PBE+D3(BJ) gives an ultrathin sheet of Bi1 Sb3 Te6 [Pm, no. 6] (N = 2 layers) a mean NN distance of 3.026 Å, a vertical height h between the lowest and highest atoms of 17.49 Å and an average interlayer spacing of 10.05 Å.
DFT-PBE gives V_{C}^{×} in C1 Mo1 Ti1 [P3m1, no. 156] (27-atom simulation cell) a density of electronic states g(E) within roughly 0.4 eV on either side of the Fermi level of 0.667 states/eV per atom.
DFT-PBEsol predicts that the Al3 Ni1 (010) surface [C2/m, no. 12] (5.6 Å thick film) has a mean NN distance of 2.520 Å, a distance between the top and bottom atomic planes of the slab of 4.399 Å and a shortest interatomic distance of 2.417 Å.
DFT-PBEsol predicts that Ga_{In}^{×} (site 2 of 2) in ordered In0.4Ga0.2Al0.4As [Cm, no. 8] (pure-element reservoirs, 30-atom supercell) has an E_f of -0.34 eV.
GFN1-xTB (tight binding) predicts that Ge3 Si2 Sn1 [Cmc21, no. 36] has an aggregate compressional wave velocity VP of 5.199 km s⁻¹, a S-wave velocity of the polycrystalline material of 2.744 km s⁻¹ and a Debye temperature from elastic constants of 314.9 K.
DFT-PBEsol predicts that the Hf1 N2 O1 Ti2 (110) surface [I4mm, no. 107] (4.3 Å thick film) has a calculated band-gap energy of 0.00 eV.
DFT-PBE gives Ge2 Pt3 [Cmcm, no. 63] an average volume per atom of 16.6 Å³ per atom. As measured, Ge2 Pt3 (Pnma) has a volume of 15.83 Å³/atom (diffraction).
LDA (VWN) predicts that the hcp Mg (10-10) surface [P63/mmc, no. 194] (5.5 Å thick film) has a density of electronic states g(E) within roughly 0.2 eV on either side of the Fermi level of 0.515 states/eV per atom.
MACE-MPA-0 (machine-learned potential) gives ordered Zn0.5Cd0.5In2O4 [F-43m, no. 216] an incompressibility of 130 GPa.
optB86b-vdW gives an ultrathin sheet of Bi3 Sb3 Se4 Te5 (remark: doubtful) an electron affinity χ of 4.55 eV.
PBE+D3 predicts that ordered SnSSe0.5Te0.5 [P3m1, no. 156] (ε_biaxial = -0.75%, strain plane (0001) in the ordered-cell basis) has a density of electronic states g(E) within roughly 0.4 eV on either side of the Fermi level of 0.304 states/eV per atom.
SevenNet-l3i5 (machine-learned potential) predicts that a substitutional vanadium impurity at the Mo site in ordered W0.5Mo0.5Si2 [Fddd, no. 70] (1-in-4 replacement) has a substitution energy of 0.30 eV.
r2SCAN+rVV10 predicts that MoAlB MAB phase has a density of electronic states g(E) within roughly 0.2 eV on either side of the Fermi level of 0.208 states/eV per atom.
DFT (r2SCAN) predicts that the fcc Sn (111) surface (8.4 Å thick film) has a surface formation energy of 0.27 J/m2. When Sn (I41/amd) is measured, the mean surface energy is 0.685 J/m² (at the melting point).
hybrid DFT (HSE06) gives the Al3 As2 P1 (100) surface [I-4m2, no. 119] (5.9 Å thick film) a calculated lowest direct bandgap of 1.143 eV.
DFT (LDA) predicts that Al14 Ga1 Mg1 [R-3m, no. 166] (remark: doubtful) has a formation energy from the elements of -0.01 eV atom⁻¹.
r2SCAN+rVV10 predicts that an ultrathin sheet of Bi2 Ge1 Te4 [R-3m, no. 166] (1L) has a mh* (harmonic average over directions) of 0.638 m0.
DFT-PBE gives the As1 In3 P1 Sb1 (100) surface [Imm2, no. 44] (4.4 Å thick film) an electron affinity χ of 3.74 eV.
DFT (r2SCAN) gives Mo1 O1 Se1 [P213, no. 198] a calculated band-gap energy of 0.00 eV.
MACE-MPA-0 (machine-learned potential) predicts that Co1 Cu1 Te4 [P21/c, no. 14] has a frequency of the lowest Γ-point optical mode (negative values denote imaginary frequencies) of 62.26 cm^-1.
PBE+D3(BJ) predicts that the (10-10) surface of LuF3 [P-3m1] (9.9 Å film) has a surface formation energy of 0.54 J/m2.
DFT (r2SCAN) gives an ultrathin sheet of Nb1 Se4 W1 [Cm, no. 8] (N = 2 layers) an electron work function of 5.56 eV.
PBEsol+D3(BJ) gives aurostibite (AuSb2) a density of electronic states g(E) within roughly 0.4 eV on either side of the Fermi level of 0.403 states/eV per atom.
DFT-PBE predicts that the orthorhombic Ni2Si (010) surface (7.4 Å thick film) has an electron work function of 5.04 eV. In the lab, Ni2Si (Pnma) shows a work function of 4.9 eV.